With HSE06, we obtain for MgAgCl3 (space group R-3) (+4.5% biaxial strain in the (0001) plane, other dimensions held) a calculated minimum direct band gap of 4.675 eV.
Calculations on TeCl3 (space group Cm) with r2SCAN+D3(BJ) yield a calculated minimum direct band gap of 2.967 eV.
Calculations on Sn2ZrF8 (space group C2/m) (-2.4% biaxial strain in the (001) plane) with LDA yield a calculated minimum direct band gap of 3.716 eV.
Calculations on lanthana (space group P-3m1) (at 8 GPa) with GW (G0W0@HSE06) yield a calculated minimum direct band gap of 5.817 eV. When La2O3 (C-form, Ia-3) is measured, the optical gap is 5.6 eV (film, onset of strong absorption, UV absorption edge).
Calculations on ordered Sn0.25Si0.75O2 (space group C2/m) with DD-r2SCANH yield a calculated minimum direct band gap of 6.940 eV.
With HSE06, we obtain for CaSc2HfO6 (space group R-3) a calculated minimum direct band gap of 6.312 eV.
Calculations on ordered AlTeCl0.5Br0.5 (space group Cm) with HSE06+D3 yield a calculated minimum direct band gap of 3.180 eV.
With optB88-vdW, we obtain for InGa2Al2As5 (space group I-4m2) (+1.5% uniaxial strain along [110]) a calculated minimum direct band gap of 0.453 eV.
With HSE06, we obtain for AlGa3Se4 (space group C2) a calculated minimum direct band gap of 1.824 eV and a hole effective mass mh* harmonically averaged over directions of 0.392 m_e.
Calculations on Te2SeSO8 (space group Cm) (+3% biaxial strain in the (010) plane, other dimensions held) with revTPSS yield a calculated minimum direct band gap of 3.348 eV.
With HISS, we obtain for rock-salt gallium(III) nitride (space group Fm-3m) (+3% biaxial strain in the (110) plane) a calculated minimum direct band gap of 4.562 eV, an elastic strain energy of 30.77 meV/atom and an average of the two in-plane principal stresses (tension taken as positive) of 17.20 GPa. In experiments on unstrained GaN (2H, P63mc), the band gap is 3.39 eV (direct).
Calculations on Ba2BiTaO6 (space group C2/m) (+2% biaxial strain in the (100) plane) with DD-RSH-CAM yield a calculated minimum direct band gap of 4.239 eV. Experiment gives Ba2BiTaO6 (R-3) a band gap of 3.2 eV (film, 40 nm, optical absorption).
Calculations on Rb2BaSn2Te4 (space group C2/m) with r2SCAN+SOC yield a calculated minimum direct band gap of 0.837 eV.
With MVS, we obtain for BaGa2O4 (space group P6322) a calculated minimum direct band gap of 4.030 eV.
With LAK, we obtain for In2Ga3As5 (space group Imm2) a calculated minimum direct band gap of 0.847 eV. As measured, Ga0.6In0.4As (alloy, F-43m) has a band gap of 0.9 eV (polycrystal, direct, n-type, extrapolated to 0 K, optical absorption).
With evGW@r2SCAN, we obtain for NaMgBN2 (space group I-4m2) a calculated minimum direct band gap of 5.569 eV.
With evGW@r2SCAN, we obtain for RbAg2YCl6 (space group R-3) (on the lattice of KAg2YCl6) a calculated minimum direct band gap of 6.491 eV.
With HSE06, we obtain for CdBe4SSe4 (space group I-4m2) a calculated minimum direct band gap of 3.220 eV.
Calculations on In2Al5As6Sb (space group R3m) (-0.75% biaxial strain in the (0001) plane) with r²SCAN (remark: doubtful: the gap is so narrow that the bands may be crossed or inverted) yield a calculated minimum direct band gap of 0.134 eV.
With HSE06, we obtain for Cs2Ca2AsBi (space group P4mm) a calculated minimum direct band gap of 1.772 eV.
With r2SCANh, we obtain for NaAgTe (space group P63/mmc) a calculated minimum direct band gap of 1.238 eV.
Calculations on magnesium acetylide (space group P4_2/mnm) with B1WC yield a calculated minimum direct band gap of 3.929 eV.
With TPSS, we obtain for Cd2MgS2Te (space group Imm2) a calculated minimum direct band gap of 1.231 eV.
With TM, we obtain for SnHf2SiO8 (space group Cmmm) a calculated minimum direct band gap of 2.077 eV.